Simulation summary

Formula & Space group & System & Functional & Remark & Result & measured \\
\hline
CdPb4S5 & I4/mmm & - & mBJ & - & hole mass (harmonic mean over directions) 0.310 m_e & - \\
Al$_4$ZrTi$_2$O$_{12}$ & R$\bar{3}$ & +1.5% uniaxial strain parallel to [11$\bar{2}$0] & DFT-HSE06 & - & calculated band gap 4.7 eV & - \\
PbCd$_3$SeTe$_3$ & Pmm2 & biaxially strained by +0.5% in the (001) plane & HLE17 & - & mean electron effective mass 0.48 electron masses & - \\
HfTiSnS6 & R-3, No. 148 & R-3 site ordering, fraction of unlike pairs = 100% & TM & - & hole mass (harmonic mean over directions) 0.839 m_e & - \\
CrCoPt$_6$ & P4mm & biaxially strained by +1% in the (001) plane & HSEsol & - & calculated band gap 0.0 eV & - \\
C$_5$N$_4$ & R3c & under 2 GPa pressure & r²SCAN+D3(BJ) & - & volume 12 Å³ per atom & - \\
hafnium silicate & F$\bar{4}$3m & - & MACE-MPA-0 (machine-learned potential) & - & volume 23 Å³ per atom & HfSiO4 (I41/amd): volume 10.73 Å³/atom (diffraction) \\
ScBi$_3$Ru$_2$O$_9$ & C2/m & - & DFT (LDA) & - & density of states within about 0.4 eV of the Fermi level 0.518 states/eV per atom; spin polarisation near the Fermi level -12.59 %; largest spin moment on one atom 0.434 μB & - \\
MnCu$_4$ZnAlGa & P4/mmm & at the lattice parameters of MnCu$_4$ZnInGa & DFT-PBEsol & - & mean distance to the nearest neighbour 2.603 Å; mean distance from the Al site to its 12 nearest neighbours 2.671 Å & - \\
Sr$_2$MgSn$_3$ & Cm & - & optB88-vdW & doubtful: it includes the strain energy of another functional's geometry & formation energy -0.6 eV per atom & - \\
Sr$_6$AlInO$_2$ & Fm$\bar{3}$m & +1.5% (001) biaxial strain, out-of-plane dimension fixed & DFT-r2SCAN & - & mean distance to the nearest neighbour 2.831 Å; shortest distance from O to its first shell of neighbours 2.595 Å; longest distance from O to its first shell of neighbours 2.634 Å & - \\
FeCo5Al4 & P4/mmm & at 5 GPa & DFT-PBEsol & - & net magnetic moment 0.5 μB per atom & - \\
Rh$_3$Mg$_2$In & P4/mmm & - & DFT-r2SCAN & - & volume 15 Å³ per atom & - \\
Sc$_4$ZrZn$_5$ & P4/mmm & - & PET-OMAD-S (machine-learned potential) & - & shear modulus (Hill average) 40.57 GPa; Young's modulus (Hill average) 104.3 GPa; elastic constant C11 107.5 GPa; elastic constant C12 65.81 GPa; elastic constant C13 68.51 GPa; elastic constant C33 108.1 GPa & - \\
CdSnSSe & Pmm2 & - & DFT (LDA) & - & calculated band gap 0.0 eV & - \\
C$_4$H$_7$I$_2$NSe$_2$ & Cc & - & DFT-HSE06 & - & mean electron effective mass 4.82 electron masses & - \\